First-principles data

Compound & Symmetry & System & Theory & Remark & Result & experimental value \\
\hline
ScGa$_3$Al$_2$N$_6$ & P3m1 & Sn substituting for Al ($\mathrm{Sn_{Al}}$) (site 2 of 2), 25% Sn-doped & PBE & doubtful: the moment doesn't fit the electron count, so bands are partly filled on this k-mesh & total spin moment m$_s$ of the cell 0.625 Bohr magnetons; maximum spin magnetic moment on a single atom 0.128 Bohr magnetons & - \\
MgZnO2 & I41/amd & - & PBEsol & - & V/N 9.5 A^3/atom & - \\
HfGeZrTiO$_8$ & Pm & - & MACE-MPA-0 (machine-learned potential) & - & V/N 11.6 A^3/atom & - \\
rock-salt PbTe(110) slab & - & thickness t = 13.7 Å & r2SCAN+rVV10 & - & electron affinity 3.92 eV & PbTe (Fm-3m): electron affinity = 4.7 eV \\
RhPtNiAl$_3$ & Amm2 & - & MACE-MPA-0 (machine-learned potential) & - & G$_{VRH}$ 47.18 GPa; polycrystalline Young's modulus (Hill) 130.4 GPa & - \\
FeB-type MnB & Pnma & - & PBEsol & - & V/N 8.1 A^3/atom & volume = 8.58 Å³/atom (diffraction) \\
rock-salt InN & Fm$\bar{3}$m & - & r2SCAN & - & incompressibility 185 GPa & bulk modulus = 170 GPa (rocksalt) \\
Rb$_2$SnO$_2$ & P2$_1$2$_1$2$_1$ & - & HSE06+D3(BJ) & - & computed minimum direct band gap 3.016 eV & - \\
LaAlO$_3$ & I4/mcm & Sn substituting for Al ($\mathrm{Sn_{Al}}$), substitution level 1/8 & MACE-MPA-0 (machine-learned potential) & - & substitution energy E$_{sub}$ 5.29 eV & - \\
ordered W$_{0.5}$Mo$_{0.5}$N & P3m1 & Nb substituting for W ($\mathrm{Nb_{W}}$) (site 2 of 2), substitution level 1/8 & AM05 & - & DOS near E$_F$ (about ±0.4 eV) 0.414 states/eV per atom & - \\
AlTaO$_4$(001) slab & C2/m & thickness t = 6.2 Å & MACE-MPA-0 (machine-learned potential) & - & specific surface energy 0.74 J/m^2 & - \\
half-Heusler HfPtGe(110) slab & - & thickness t = 10.8 Å & HSE06 & - & electron affinity 4.13 eV & - \\
MgLuYAl(110) slab & F$\bar{4}$3m & thickness t = 10.2 Å & PBEsol & - & DOS near E$_F$ (about ±0.2 eV) 0.877 states/eV per atom & - \\
Nb$_3$CN$_2$(100) slab & C2/m & thickness t = 4.7 Å & PET-OMat-S (machine-learned potential) & - & specific surface energy 2.65 J/m^2 & - \\
GaAl3N4 & P3m1 & neutral Ga vacancy, under +3% of biaxial strain in the (0001) plane, 32-atom cell & LDA & doubtful: the moment doesn't fit the electron count, so bands are partly filled on this k-mesh & total spin moment m$_s$ of the cell 2.115 Bohr magnetons; maximum spin magnetic moment on a single atom 0.679 Bohr magnetons & - \\
Ga$_2$Al$_2$NAsP$_2$ & Cm & - & PBE & - & average distance d$_{avg}$ from P to the 4 nearest atoms 2.365 angstrom; average distance d$_{avg}$ from As to the 4 nearest atoms 2.486 angstrom & - \\